Computed values

[DFT (PBE)] brucite Mg(OH)2 (P-3m1): highest zone-center phonon frequency with LO-TO splitting = 3747 1/cm
[PBE0] orthorhombic YTiO3: incompressibility = 191 GPa; vs measured: bulk modulus = 163 GPa (GdFeO3-type perovskite, isothermal, from high-pressure compression)
[AM05] rock-salt SrSe (Fm-3m): frequency of the q = 0 transverse optical mode = 131 1/cm; vs measured: zone-centre TO phonon = 141 cm⁻¹
[DFT (PBE)] calcite-type VBO3 (R-3c): cell length a = 4.637 Å, length of lattice vector c = 14.662 Å; vs measured: a = 4.573, c = 14.32 Å (diffraction)
[vdW-DF-cx, Reuss's bound, as under hydrostatic pressure] PbBrF (P4/nmm): incompressibility = 47 GPa
[optB86b-vdW] Ag2In2GeSe6 (Cc): cell length a = 12.786 Å, lattice parameter b = 7.552 Å, length of lattice vector c = 12.726 Å, unit cell parameter beta = 109.95 deg; vs measured: a = 12.692, b = 7.492, c = 12.644 Å (on the paper's own axes)
[PBE0] cubic spinel CdCr2O4: cell volume per atom = 11 Å^3/atom; vs measured: volume = 11.34 Å³/atom (diffraction)
[PET-OMATPES (a learned potential that was trained on r2SCAN), at its own relaxed structure and not DFT's] BaSO4 (Pnma): cell volume per atom = 14 Å^3/atom; vs measured: volume = 14.46 Å³/atom (diffraction)